PdSe in P42/m, tetragonal ([110] axis strained uniaxially by -1.2%) was studied in GGA-PBEsol, where its volume equals 19 Å³/atom. In experiments on unstrained PdSe (P42/mbc), the volume is 19.50 Å³/atom (153 K, diffraction).

AlSb in F-43m was studied in PET-OMAD-S (machine-learned potential), where its volume equals 29 Å³/atom. As measured, it has a volume of 28.86 Å³/atom (diffraction).

Within GGA-PBE, PdZnAl4 in I422, tetragonal is found to have a volume of 16 Å³/atom.

LaMnCrGe2 in I-4m2, tetragonal was studied in GGA-PBE (remark: not the ground state), where its volume equals 19 Å³/atom.

Within GGA-PBEsol, CdSiO3 in C2/m, monoclinic is found to have a volume of 11 Å³/atom. Experiment gives CdSiO3 (P21/c) a volume of 12.62 Å³/atom (293 K, diffraction).

Within MACE-MPA-0 (machine-learned potential), α-MoSi2 (biaxial ε_∥ = +0.75%, (110) plane) is found to have a volume of 14 Å³/atom. Experimentally, unstrained MoSi2 (I4/mmm) has a volume of 13.42 Å³/atom (diffraction).

Within rigid-ion Morse (force field), Ba2SrZr3O9 in P4/mmm is found to have a volume of 15 Å³/atom.

Ti4MoN5 in R-3m was studied in GGA-PBEsol, where its volume equals 9 Å³/atom.